Calculated properties

According to HLE17, AgF<sub>5</sub>HSb (I4mm) (remark: doubtful) has a hole mass (harmonic mean over directions) of 1.727 m_e.

At the MACE-MPA-0 (machine-learned potential) level, C<sub>7</sub>Hf<sub>2</sub>Ta<sub>5</sub> (R-3m) shows a shear modulus (Hill average) of 225.8 GPa, a Young's modulus (Hill average) of 559.5 GPa, an elastic constant C11 of 643.2 GPa, an elastic constant C12 of 198.6 GPa, an elastic constant C13 of 223.1 GPa and an elastic constant C33 of 636.3 GPa.

At the r2SCAN level, YIr4Ge6 (I-42m) shows a formation energy of -0.52 eV/atom.

At the r2SCAN level, the (010) surface of NiV2O6 (Amm2) (10.7 Å film) shows a largest spin moment on one atom of 1.639 μB.

At the SCAN+rVV10 level, Nb<sub>5</sub>S<sub>2</sub> (I4/mmm) shows a density of states within about 0.2 eV of the Fermi level of 0.664 states/eV per atom.

According to PBEsol, a neutral V<sub>F</sub> center (next to 2 Pt) in F<sub>9</sub>PdPt<sub>2</sub> (P321) (36-atom cell) (remark: doubtful: a missing or small moment may come from starting with too little spin, or none) has a density of states within about 0.4 eV of the Fermi level of 0.445 states/eV per atom.

According to BEEF-vdW, CdS<sub>6</sub>Sn<sub>5</sub> (C2/m) (remark: doubtful) has a hole mass (harmonic mean over directions) of 0.277 m_e.

At the MACE-MPA-0 (machine-learned potential) level, the (0001) surface plane of nickel selenide (NiSe) (P6<sub>3</sub>/m) (3.7 Å film) shows a surface energy of 0.40 J/m2.

At the r2SCAN level, the (100) surface of Co4PtNi8 (C2/m) (7.8 Å film) shows a surface energy of 2.54 J/m2.

According to GAM, Pb<sub>6</sub>SSe<sub>2</sub>Te<sub>3</sub> (Pmm2) (remark: doubtful: the cells may differ in a second way, such as a distortion that only some of them made, so their differences needn't come from the stated change) has a volume of 36.3 Å³/atom.

At the PBEsol level, the neutral point defect V(Cs) in CsIrS2 (P6_3/mmc) (pure-element reservoirs, 32-atom supercell) shows a formation energy of 1.44 eV.

At the mTASK level, Ti5Tl3 (Cmmm) shows a largest spin moment on one atom of 1.486 μB.

At the MACE-MPA-0 (machine-learned potential) level, a neutral V<sub>Se</sub> center (site 1 of 3) in AlGaSe<sub>3</sub>TeZn (P1) (35-atom cell, from the pure elements) shows a formation energy of 2.92 eV.

At the HISS level, a (110)-oriented AcClS surface (F-43m) (12.3 Å film) shows a computed smallest direct gap of 4.603 eV.

At the LDA level, a sheet of KSnFBr2 (P21/m) (2 layers) shows a hole mass (harmonic mean over directions) of 0.913 m_e.

At the HSE06 level, a (100) film of MnAu3 (about 8 Å thick, with Pd for the outermost Au) shows a magnetic moment of 1.20 μB/atom.

According to BEEF-vdW, Al<sub>4</sub>CoCu<sub>5</sub> (C2/m) has a density of states within about 0.4 eV of the Fermi level of 0.497 states/eV per atom, a spin polarisation near the Fermi level of -31.88 % and a largest spin moment on one atom of 1.019 μB.

According to HSE06+D3, AlCl3 (R-3) (remark: doubtful) has a hole mass (harmonic mean over directions) of 3.249 m_e.

At the PBEsol level, rubidium substituting for potassium (next to 2 K and 7 Sb) in KSb (P2<sub>1</sub>/c, no. 14) (1 in 16) shows a lattice constant a of 7.163 Å, a lattice constant b of 6.969 Å, a lattice constant c of 13.36 Å, a mean distance from the doped site to its 9 nearest neighbours of 3.783 Å and a change in volume per atom of 0.784 %.

At the r2SCAN level, a neutral V<sub>Si</sub> center (site 3 of 4) in Ge<sub>2</sub>Si (Pmm2) (48-atom cell) shows a mean outward shift of the defect site's first shell of neighbours of -0.194 Å and a largest shift of a host atom of 0.293 Å.

According to PBEsol, the (100) surface of Al2TeSe4 (I4/m) (11.2 Å film) has a computed band gap of 0.84 eV.

According to r2SCAN, Ag12Sn3Sb (Fmm2) has a density of states within about 0.4 eV of the Fermi level of 0.246 states/eV per atom and an energy of mixing from Ag3Sn and Ag3Sb in the Pmmn structure of -0.075 meV/atom.

At the SevenNet-0 (machine-learned potential) level, the (010) surface of CsBr3 (Pnma) (13.1 Å film) shows a surface energy of 0.04 J/m2.

At the r2SCAN level, a (100)-oriented Pd<sub>3</sub>S surface (Cmcm) (14.6 Å film) shows a mean distance to the nearest neighbour of 2.300 Å, a distance between the film's outermost nuclei of 13.61 Å and a shortest distance between two atoms of 2.239 Å.

At the vdW-DF3-opt1 level, a Cd<sub>Al</sub> center (3-fold site) in Al<sub>9</sub>FeMg<sub>3</sub>Si<sub>5</sub> (P-62m) (1 in 18) shows a density of states within about 0.4 eV of the Fermi level of 0.236 states/eV per atom.

At the MACE-MPA-0 (machine-learned potential) level, a Zn<sub>Co</sub> center in AlCo<sub>2</sub>Si<sub>2</sub> (P-3m1) (1 in 12) shows a substitution energy of 2.10 eV.

According to B3LYP, Ba2Zn2PSbO (P1) has a computed band gap of 1.51 eV.

At the r2SCAN level, a (110)-oriented Al<sub>5</sub>CoTaTi<sub>3</sub> surface (P4mm) (4.0 Å film) shows a surface energy of 1.81 J/m2.

According to HSE06, a neutral S vacancy (2-fold site) in PtGeS2Se (C2/m) (30-atom cell) has a computed gap between filled and empty levels of 0.896 eV.

In experiments on AuGeY (P63mc), the band gap is 0 eV (a metal, no gap). According to HSE06, AuGeY (Cmc2<sub>1</sub>) has a computed band gap of 0.00 eV.

At the r2SCAN level, the (10-10) surface of SrMg2Ag2Sn2 (R-3m) (5.4 Å film) shows a density of states within about 0.2 eV of the Fermi level of 0.327 states/eV per atom.

According to r2SCAN, a neutral Mg vacancy in Mg2FeO4 (Fddd) (28-atom cell) has a mean outward shift of the defect site's first shell of neighbours of 0.151 Å and a largest shift of a host atom of 0.209 Å.